compound & space group & method & remark & result & lab value \\
\hline
orthorhombic CoTe2 & Pnnm & r²SCAN+rVV10 & - & largest atomic moment 1.15 μB; magnetisation 0.18 T; size of the spin polarisation at Fermi level 100 %; lead of parallel spins over the best other order 86.6 meV per magnetic atom & - \\
Co6Ge2B & Amm2 & DFT (r2SCAN) & - & largest atomic moment 1.49 μB; magnetisation 0.00 T; size of the spin polarisation at Fermi level 0.00 %; lead of parallel spins over the best other order -11 meV per magnetic atom & - \\
Zn2Ni(BC4N4)3(CN)4 & P3m1 & r²SCAN+rVV10 & - & largest atomic moment 1.59 μB; magnetisation 0.00 T; lead of parallel spins over the best other order -2 meV per magnetic atom & - \\
Ba$_{5}$Ir$_{4}$VO$_{18}$ & No. 1 & DFT (r2SCAN) & the magnetic order is undecided & largest atomic moment 0.95 μB; magnetisation 0.03 T; lead of parallel spins over the best other order -39 meV per magnetic atom & - \\
CaCrSi$_{2}$O$_{6}$ & No. 15 & DFT (r2SCAN) & - & largest atomic moment 3.12 μB; magnetisation 0.00 T; lead of parallel spins over the best other order -28 meV per magnetic atom & - \\
ZnRu$_{4}$O$_{10}$ & No. 136 & DFT (r2SCAN) & - & largest atomic moment 1.09 μB; magnetisation 0.00 T; size of the spin polarisation at Fermi level 0.00 %; lead of parallel spins over the best other order -81 meV per magnetic atom & - \\
Fe$_{5}$Ni$_{7}$ & No. 123 & DFT (r2SCAN) & - & largest atomic moment 3.14 μB; magnetisation 1.70 T; size of the spin polarisation at Fermi level 48 %; lead of parallel spins over the best other order 45 meV per magnetic atom & - \\
Pt31AuS32 & Immm & DFT (r2SCAN) & - & largest atomic moment 0.21 μB; magnetisation 0.00 T; lead of parallel spins over the best other order -15 meV per magnetic atom & - \\
low-temperature Mn$_{4}$Al$_{11}$ & - & DFT (r2SCAN) & - & largest atomic moment 2.62 μB; magnetisation 0.12 T; size of the spin polarisation at Fermi level 10 % & - \\
Mn$_{3}$WO$_{6}$ & No. 146 & r²SCAN+U+rVV10 & - & largest atomic moment 4.17 μB; magnetisation 0.51 T; lead of parallel spins over the best other order -35 meV per magnetic atom & ordered moment = 4.4 μB (Ni3TeO6-type, for Mn, 5 K, neutron powder diffraction) \\
DyCoSn$_{2}$ & No. 129 & r²SCAN+rVV10 & 4f moments left out & largest atomic moment 1.12 μB; magnetisation 0.00 T; size of the spin polarisation at Fermi level 0.00 %; lead of parallel spins over the best other order -65 meV per magnetic atom & - \\
Sr3ScCrO6 & R-3c & DFT (r2SCAN) & - & largest atomic moment 2.35 μB; magnetisation 0.00 T; lead of parallel spins over the best other order -10 meV per magnetic atom & - \\
Na$_{6}$CoF$_{8}$ & No. 225 & hybrid DFT (HSE06) & the magnetic order is undecided & largest atomic moment 2.65 μB; magnetisation 0.00 T; lead of parallel spins over the best other order 0.0 meV per magnetic atom & - \\
ScNbSi & No. 129 & revTPSS & the magnetic order is undecided & largest atomic moment 0.04 μB; magnetisation 0.02 T; size of the spin polarisation at Fermi level 1 %; lead of parallel spins over the best other order 0.0 meV per magnetic atom & - \\
PuMoC$_{2}$ & No. 62 & DFT (r2SCAN) & - & largest atomic moment 3.92 μB; magnetisation 0.00 T; size of the spin polarisation at Fermi level 0.00 %; lead of parallel spins over the best other order -60 meV per magnetic atom & - \\
Y$_{2}$TiN & No. 71 & r²SCAN+rVV10 & the magnetic order is undecided & largest atomic moment 0.18 μB; magnetisation 0.04 T; size of the spin polarisation at Fermi level 4 % & - \\
Fe$_{12}$CoGe$_{3}$ & No. 221 & DFT (r2SCAN) & - & largest atomic moment 2.91 μB; magnetisation 2.00 T; size of the spin polarisation at Fermi level 50 %; lead of parallel spins over the best other order 75 meV per magnetic atom & - \\
HfVO$_{4}$ & No. 13 & hybrid DFT (HSE06) & the magnetic order is undecided & largest atomic moment 0.77 μB; magnetisation 0.00 T; lead of parallel spins over the best other order -1 meV per magnetic atom & - \\
V$_{72}$CuGe$_{23}$N$_{24}$ & No. 42 & DFT (r2SCAN) & the magnetic order is undecided & largest atomic moment 0.65 μB; magnetisation 0.01 T; size of the spin polarisation at Fermi level 1 % & - \\
NiVTe2 & Pmna & DFT (r2SCAN) & - & largest atomic moment 1.77 μB; magnetisation 0.00 T; size of the spin polarisation at Fermi level 0.00 %; lead of parallel spins over the best other order -48 meV per magnetic atom & - \\
Sr$_{8}$Ca$_{15}$ScSb$_{16}$ & No. 8 & hybrid DFT (HSE06) & - & largest atomic moment 0.60 μB; magnetisation 0.01 T & - \\
NiIn$_{7}$V$_{8}$O$_{32}$ & No. 12 & DFT (r2SCAN) & the magnetic order is undecided & largest atomic moment 1.98 μB; magnetisation 0.05 T; lead of parallel spins over the best other order 0.0 meV per magnetic atom & - \\
Zr$_{4}$Fe$_{2}$N & No. 227 & DFT (r2SCAN) & - & largest atomic moment 2.45 μB; magnetisation 0.00 T; size of the spin polarisation at Fermi level 0.00 %; lead of parallel spins over the best other order -38 meV per magnetic atom & - \\
Ba$_{2}$Sr$_{6}$Ni & No. 225 & DFT (r2SCAN) & - & largest atomic moment 0.03 μB; magnetisation 0.01 T; size of the spin polarisation at Fermi level 5 % & - \\